{"formula": "CrF3 (chromium trifluoride)", "sg": "No. 167", "xc": "r²SCAN+U", "remark": "in its own antiferromagnetic order", "magnetic moment [μ_B/atom]": 0.00}
{"formula": "HfRh", "sg": "No. 221", "xc": "HSE06+D3", "magnetic moment [μ_B/atom]": 0.17}
{"formula": "K2Mn(SO4)2·2H2O", "sg": "No. 2", "xc": "revPBE", "remark": "it relaxed far from the starting structure; in its own antiferromagnetic order", "magnetic moment [μ_B/atom]": 0.00}
{"formula": "GdPdBi", "sg": "F-43m", "xc": "AM05", "remark": "in its own antiferromagnetic order", "magnetic moment [μ_B/atom]": 0.00}
{"formula": "CoP", "sg": "Pnma", "xc": "PBE", "magnetic moment [μ_B/atom]": 0.00}
{"formula": "EuSe2 (europium diselenide)", "sg": "No. 140", "xc": "vdW-DF3-opt2", "remark": "in its own antiferromagnetic order", "magnetic moment [μ_B/atom]": 0.00, "experiment": "saturation moment per atom = 2.333 μB (tetragonal, single crystal, in a saturating field, 2 K, isothermal magnetisation)"}
{"formula": "strontium hexaferrite (SrFe12O19)", "xc": "PBE+D3", "remark": "D3 may have made this false", "magnetic moment [μ_B/atom]": 0.62, "experiment": "saturation moment per atom = 0.625 μB (0 K, derived from saturation polarization)"}
{"formula": "hexagonal AlCe3", "xc": "PBEsol", "magnetic moment [μ_B/atom]": 0.00}
{"formula": "NaO5V2", "sg": "No. 59", "xc": "r²SCAN0", "remark": "in its own antiferromagnetic order", "magnetic moment [μ_B/atom]": 0.00}
{"formula": "Fe2MnGa", "sg": "Fm-3m", "xc": "revPBE", "remark": "in its own antiferromagnetic order", "magnetic moment [μ_B/atom]": 0.00}
{"formula": "CdCl2-type NiCl2", "sg": "R-3m", "xc": "PBE", "magnetic moment [μ_B/atom]": 0.67}
{"formula": "CuSO4 (copper sulphate)", "sg": "No. 62", "xc": "vdW-DF3-opt2", "remark": "in its own antiferromagnetic order", "magnetic moment [μ_B/atom]": 0.00}